Simulation summary

In experiments on Mn2Ti (P63/mmc), the volume is 13.27 Å³/atom (diffraction). According to r2SCAN meta-GGA, hexagonal Mn2Ti (P63/mmc) has an average volume per atom of 14 Å³ per atom.